With r2SCAN, we obtain for orthorhombic potassium strontium manganese oxide (KSrMn2O5) (space group Pmc21, orthorhombic) a V/N of 13 Å³/atom.

Calculations on triclinic Al3 H2 La2 Si1 (space group P1, triclinic) with r2SCAN yield a V/N of 18 Å³/atom.

With r²SCAN+rVV10, we obtain for trigonal lead bismuth telluride (Pb2Bi2Te5) (space group P-3m1, trigonal) a V/N of 35 Å³/atom.

Calculations on UO3 (space group Pnma) (no spin) with r2SCAN yield a V/N of 18 Å³/atom. In experiments on UO3 (Pm-3m), the volume is 17.82 Å³/atom (diffraction).